Simulation summary

Compound; Space group; Functional; Computed E_gap [eV]; experiment
CsCdIBr2; P4/mmm; HSE; 1.30; -
K2AgPdCl5; P4/mmm; HSE; 1.80; -
MoP2; Cmc21; r²SCAN; 0.00; band gap = 0 eV (orthorhombic Cmc21, metallic, no gap)
La3B2N3; P2/m; GGA-PBEsol; 0.00; -
AlGeTe3; P-3m1; HSE; 0.00; -
pyrite-type ZnSe2; -; DD-r²SCANH with spin-orbit coupling; 1.67; -
RbKWO4; Cmcm; r²SCAN; 5.20; -
Na2CuP; Cmcm; DD-r²SCANH with spin-orbit coupling; 1.39; -
Cs2Li2ZrPo4; C2/m; HSE; 0.74; -
Ca4AuIn3; Im-3m; GGA-PBEsol; 0.00; -
Ca2ScAsO6; P21/c; r²SCAN; 4.19; -
Sc2TcZn; P4/mmm; r²SCAN; 0.00; -